Simulation summary

Compound & Space group & System & Method & Remark & Valence band maximum below the vacuum level [eV] & experiment \\
\hline
Na2MgCl4 & Pbam & (100) surface, 6.9 Å film & HSE06@PBE & - & 7.96 & - \\
rhombohedral MgS$_{2}$ (11$\bar{2}$0) surface & #166 & 21.9 Å thick film & r2SCAN+D4 & - & 5.32 & - \\
trigonal bismuth bromide & #162 & two-dimensional (2D) nanosheet, 2 monolayers & PBE+D3(BJ) & - & 7.10 & - \\
TiSn3S7Se & Cm & sheet, 2 layers & r2SCAN+rVV10 & doubtful & 6.80 & - \\
Cs2O & Pnnm & (001) surface, 10.5 Å film & PBEsol & - & 1.67 & - \\
orthorhombic sodium bismuth sulfide (010) surface & #43 & 8.7 Å thick film & PBEsol & - & 4.80 & - \\
tetragonal SnCdTl$_{2}$Te$_{4}$ (100) surface & #121 & 4.3 Å thick film & PBE0@PBE & - & 5.91 & - \\
BiSbS$_{3}$ & - & two-dimensional (2D) nanosheet & LDA & - & 6.19 & - \\
tetragonal lithium hydroxide & #129 & two-dimensional (2D) nanosheet, 3 monolayers & PBEsol+D3(BJ) & - & 4.84 & - \\
monoclinic Cd$_{3}$MgS$_{4}$ (010) surface & #11 & 7.6 Å thick film & r²SCAN & - & 5.36 & - \\
CdI2-type hafnium disulfide & - & two-dimensional (2D) nanosheet, 5 monolayers & HSE06@PBE & - & 6.78 & - \\
orthorhombic MgGeN2 & Pna21 & (100) surface, 5.5 Å film & PBEsol & - & 4.98 & - \\
3R-indium monoselenide & - & two-dimensional (2D) nanosheet, 2 monolayers & LDA & - & 5.86 & - \\
rhombohedral silver indium telluride (11$\bar{2}$0) surface & #160 & 4.4 Å thick film & revPBE & - & 4.44 & - \\
monoclinic Bi$_{2}$Sb$_{2}$Se$_{3}$STe$_{2}$ & #6 & two-dimensional (2D) nanosheet, 2 monolayers & PBE+D3(BJ) & doubtful & 5.26 & - \\
Ga2In3As5 & R3m & (11-20) surface, 4.2 Å film & HSE06+D4 & - & 5.59 & - \\
rhombohedral Cd$_{5}$S$_{4}$Se (11$\bar{2}$0) surface & #160 & 4.2 Å thick film & PBEsol & - & 5.91 & - \\
Zn2SeTe & R3m & (11-20) surface, 4.2 Å film & PBE & - & 5.62 & - \\
rhombohedral Cd$_{2}$SSe (11$\bar{2}$0) surface & #160 & 8.6 Å thick film & WC & - & 5.88 & - \\
RhTaO4 & I41md & (110) surface, 9.5 Å film & BLYP & - & 6.34 & - \\
B1 lead telluride (001) surface & - & 19.3 Å thick film & SCAN & - & 4.68 & PbTe (Fm-3m): ionisation energy = 5 eV (sum of gap and electron affinity) \\
TiZr$_{3}$Se$_{8}$ & - & two-dimensional (2D) nanosheet & HSE06 & - & 5.77 & - \\
tetragonal chromium tantalate (110) surface & #109 & 4.6 Å thick film & r2SCAN+rVV10 & - & 6.55 & - \\
WZ indium phosphide (10$\bar{1}$0) surface & - & 14.6 Å thick film & HSE06@PBE & - & 5.54 & InP (F-43m): ionisation energy = 5.7 eV (photoemission threshold) \\
zinc-blende GaN & F-43m & (110) surface, 11.1 Å film & HSE06@PBE & - & 6.62 & GaN (P63mc): ionisation energy = 7.5 eV (p-type; sum of electron affinity and band gap) \\
wurtzite silicon carbide (10$\bar{1}$0) surface & - & H-terminated 5.3 Å slab & PBEsol+D3 & - & 5.03 & - \\
CdZn2O3 & P3m1 & (11-20) surface, 6.7 Å film & PBE & - & 5.80 & - \\
tetragonal SnSiO$_{4}$ (100) surface & #113 & 9.1 Å thick film & HSE06@PBE & - & 8.75 & - \\
orthorhombic AlGa$_{2}$As$_{3}$ (100) surface & #44 & 10.2 Å thick film & PBE & - & 5.05 & - \\
3R-molybdenum disulfide & - & two-dimensional (2D) nanosheet, 1 monolayer & LDA & - & 6.16 & MoS2 (2H monolayer, P63/mmc): ionisation energy = 6.02 eV (monolayer, UPS) \\
α-germanium telluride (11$\bar{2}$0) surface & - & 8.3 Å thick film & PBEsol & - & 4.61 & - \\
monoclinic Mo$_{6}$Li$_{2}$P$_{3}$Cl$_{3}$ & #6 & two-dimensional (2D) nanosheet, 1 monolayer & HSE06@PBE & doubtful & 4.00 & - \\